[GGA-PBEsol] KMgBi (P4/nmm): calculated bandgap = 0.5 eV [lab value: band gap = 0.02 eV (single crystal, 5.2 K, scanning tunnelling spectroscopy)]
[rSCAN] MgCdSe2 (P4/mmm): calculated bandgap = 0.0 eV
[HSE] Sr3Cu2Mg2P4 (P-3m1): calculated bandgap = 1.1 eV
[HSE] GeZr2S3Se3 (P3m1), +0.75% biaxial strain in the (10-10) plane: calculated bandgap = 0.5 eV
[revPBE0] Ba3MgO4 (Pmmm): calculated bandgap = 3.8 eV
[r²SCAN] InGa2Sb3 (I-4m2), at 1 GPa: calculated bandgap = 0.2 eV
[WC] LaYAg2 (Amm2): calculated bandgap = 0.0 eV
[HSE] Cd3Zn2Se2Te3 (Imm2), +1% biaxial strain in the (010) plane: calculated bandgap = 1.4 eV
[r²SCAN] CsInF2Cl2 (P4/mmm): calculated bandgap = 4.2 eV
[WC] Nb2PtPd (I4/mmm): calculated bandgap = 0.0 eV
[r2SCAN+rVV10] α-aluminum orthoarsenate, -0.75% biaxial strain in the (0001) plane: calculated bandgap = 5.0 eV
[MS-B86bl] Al5PBi2Sb2 (R3m): calculated bandgap = 0.2 eV
[HSE] Cd2YPO6 (R-3): calculated bandgap = 3.6 eV
[SCAN+rVV10] RbLi2BiCl6 (R-3): calculated bandgap = 4.1 eV
[r2SCAN+SOC] SrCaI4 (Cmmm): calculated bandgap = 3.9 eV
[r2SCAN+rVV10] YSc2InN4 (I-4m2), -2.4% biaxial strain in the (001) plane: calculated bandgap = 1.1 eV
[DFT-LDA] AgTi5 (P-6m2): calculated bandgap = 0.0 eV
[HSE] SrSnV2O8 (P-3m1), -3% biaxial strain in the (11-20) plane: calculated bandgap = 4.9 eV
[r²SCAN] CsKCa2As2 (P4mm): calculated bandgap = 1.7 eV
[GW (G0W0 from r2SCAN)] InAl2GaAs2Sb2 (Pm): calculated bandgap = 0.9 eV
[GGA-PBEsol] GaAlPSb (P-4m2), at 4.5 GPa: calculated bandgap = 0.3 eV
[HSE12s+SOC] Be3Cd5S8 (R3m): calculated bandgap = 2.7 eV
[PBE0-1/3] Ca4S3Se (P4/mmm), at 0.5 GPa: calculated bandgap = 4.5 eV
[OFR2] CaYAgGa (F-43m): calculated bandgap = 0.0 eV
[MS1] 2H-gallium monoarsenide, -0.5% biaxial strain in the (11-20) plane: calculated bandgap = 0.7 eV [lab value: unstrained GaAs (sphalerite, F-43m): band gap = 1.43 eV (at Γ)]
[HSE06+D3] CaClI (C2/m), -3% uniaxial strain along [001]: calculated bandgap = 5.4 eV
[r²SCAN] LiMgH3 (R3c), +0.75% shear strain between [11-20] and [1-100]: calculated bandgap = 4.7 eV
[HSE] Sc2SbBi (P6_3/mmc), at 1 GPa: calculated bandgap = 0.0 eV
[rev-vdW-DF2] Ca6Cu2AuBi3 (Immm): calculated bandgap = 0.0 eV
[r²SCAN] SbGa2B2P5 (R3m), at 1.5 GPa: calculated bandgap = 0.0 eV
[optB88-vdW] LaAuGa6 (P4/mmm), at 10 GPa: calculated bandgap = 0.0 eV
[DFT-LDA] MoO3-II (P21/m), -1.5% uniaxial strain along [001]: calculated bandgap = 2.0 eV [lab value: unstrained MoO3 (Pnma): optical gap = 3.05 eV (approximate)]